At the DFT (PBEsol) level, Sn2Se3 (C2/c) shows a ΔE_f of -0.28 eV/atom.

At the r2SCAN meta-GGA level, PtF₄ (No. 109) (+0.75% uniaxial strain along [110]) (remark: doubtful: the cell may not be fully relaxed) shows an electron band mass of 4.86 m₀.

According to M05-2X, AuInS₂ (No. 84) has a calculated VBM–CBM gap of 6.12 eV.

According to r²SCAN+SOC, Ga₃TiSn₂N₂ (No. 156) (on the lattice of Sc3TiSn2N2) has a density of states N(E) averaged over approximately E_F ± 0.2 eV of 0.312 states/eV per atom.

At the PET-OMat-S (machine-learned potential) level, FePd₃Ni₄ (No. 139) shows a Voigt–Reuss–Hill shear modulus of 76.31 GPa, a Young's modulus (Voigt–Reuss–Hill average) of 199.7 GPa, an elastic tensor component C11 of 241.3 GPa, an elastic tensor component C12 of 140.6 GPa, an elastic tensor component C13 of 142.9 GPa and an elastic tensor component C33 of 225.9 GPa.

According to DFT (PBEsol), YbNi₂As₂ (No. 139) (-1% biaxial strain in the (100) plane) has a volume of 15.3 Å³/atom.

At the DFT (PBEsol) level, MnFePt₃Ni₃ (No. 12) shows a polycrystalline longitudinal sound velocity of 5.127 km s⁻¹, a transverse elastic wave velocity in the polycrystal of 2.760 km s⁻¹ and an elastic-constant Debye temperature T_D of 393.0 K.

According to HISS, C₁₆H₂₄B₂P₂ (No. 2) (at 0.5 GPa) has a calculated direct band gap of 5.369 eV.

At the revTPSS level, NbMo₂Si₃C₆ (No. 156) shows a density of states N(E) averaged over approximately E_F ± 0.4 eV of 0.355 states/eV per atom.

At the DFT-LDA level, NbO₂ (No. 88) shows a calculated direct band gap of 0.468 eV.

At the rev-vdW-DF2 level, CrS₂ (No. 42) shows an a of 3.034 Å, a b lattice parameter of 12.25 Å, a c-axis length of 5.232 Å, a density of 3.966 g/cm^3 and a mean distance to the closest neighbouring atom of 2.281 Å.

At the HSE06 hybrid DFT level, Ti2P2O9 (P21/c) (-1.6% uniaxial strain along [010]) shows a calculated direct band gap of 4.864 eV.

At the DFT (PBEsol) level, ordered Fe₃Si₀.₅Ge₀.₅ (No. 123) (spins ferromagnetic) shows a volume of 10.9 Å³/atom.

According to SevenNet-0 (machine-learned potential), Sn5STe4 (R-3m) (-1% biaxial strain in the (10-10) plane) has a strain energy of 0.903 meV/atom and a mean biaxial stress (tension positive) of -0.477 GPa.

According to DFT (PBEsol), Sn2MgO3 (Pmn21) (+1% biaxial strain in the (001) plane) has a calculated VBM–CBM gap of 1.05 eV.

At the N12 level, Rb₃FeH₆ (No. 225) shows a Poisson's ratio (Voigt–Reuss–Hill average) of 0.318, a polycrystalline longitudinal sound velocity of 3.241 km s⁻¹, a transverse elastic wave velocity in the polycrystal of 1.673 km s⁻¹ and an elastic-constant Debye temperature T_D of 222.6 K.

According to r2SCAN meta-GGA, Sr3AsClBr2 (P4/mmm) (-1% biaxial strain in the (001) plane) has an electron band mass of 0.40 m₀.

At the PET-OMat-S (machine-learned potential) level, RuAl2 (Fddd) shows a Voigt–Reuss–Hill shear modulus of 91.73 GPa, a Young's modulus (Voigt–Reuss–Hill average) of 232.0 GPa, a Poisson's ratio (Voigt–Reuss–Hill average) of 0.264, a polycrystalline longitudinal sound velocity of 6.856 km s⁻¹, a transverse elastic wave velocity in the polycrystal of 3.881 km s⁻¹ and an elastic-constant Debye temperature T_D of 532.0 K. In experiments on it, the Debye temperature is 520 K (orthorhombic TiSi2 type, ceramic, from elastic constants, ultrasonic pulse echo).

At the r2SCAN meta-GGA level, Gd₂O₂Te (No. 139) shows a volume of 19.8 Å³/atom. Experiment gives it a volume of 19.67 Å³/atom (diffraction).

According to M06-SX, Cr₂NbWN₄ (No. 156) (+1.6% biaxial strain in the (0001) plane) has a density of states N(E) averaged over approximately E_F ± 0.2 eV of 0.181 states/eV per atom.

According to HSE06 hybrid DFT, MgZnNa₄Si₂Se₈ (No. 38) (at 3 GPa) has a volume of 25.0 Å³/atom.

According to DFT (PBEsol), Ti₂Zr₂O (No. 123) (on the lattice of Hf2Zr2O) has an elastic tensor component C33 of 108.3 GPa, an elastic tensor component C44 of 67.97 GPa, a Poisson's ratio (Voigt–Reuss–Hill average) of 0.251, a polycrystalline longitudinal sound velocity of 5.594 km s⁻¹, a transverse elastic wave velocity in the polycrystal of 3.227 km s⁻¹ and an elastic-constant Debye temperature T_D of 407.9 K.

At the MACE-MPA-0 (machine-learned potential) level, Nb5W4 (I4/mmm) shows an elastic tensor component C44 of 46.04 GPa, a Poisson's ratio (Voigt–Reuss–Hill average) of 0.371, a polycrystalline longitudinal sound velocity of 5.205 km s⁻¹, a transverse elastic wave velocity in the polycrystal of 2.358 km s⁻¹ and an elastic-constant Debye temperature T_D of 306.8 K.

According to r2SCAN meta-GGA, In₅GaP₄Sb₂ (No. 25) has a volume of 27.6 Å³/atom.

According to r2SCAN meta-GGA, Pb₄Mg₂Se₅Te (No. 164) (+2.4% biaxial strain in the (11-20) plane) has an electron band mass of 0.28 m₀.

At the LDA+U level, Rb2MgMnF6 (P4/mmm) (+0.5% biaxial strain in the (001) plane) (remark: not the ground state) shows a magnetic moment of 0.50 μB per atom.

At the SevenNet-0 (machine-learned potential) level, YTaBi₂O₈ (No. 44) shows a ΔE_f of -2.10 eV/atom.

At the vdW-DF-cx level, Sr6ZnAl (Fmmm) shows a density of states N(E) averaged over approximately E_F ± 0.4 eV of 0.927 states/eV per atom.

According to r2SCAN meta-GGA, a sheet of SnMgSSe (+2.25% biaxial strain in its plane) (remark: doubtful) has an IP of 5.97 eV.

According to r2SCAN meta-GGA, NbTiMoCo (P4mm) (remark: doubtful: it includes the strain energy of another functional's geometry) has a ΔE_f of -0.10 eV/atom.

At the r2SCAN meta-GGA level, Li3LaSb2 (P-3m1) shows a ΔE_f of -1.05 eV/atom.

According to rev-vdW-DF2, SiP2O6F2 (P-3) has a volume of 11.5 Å³/atom.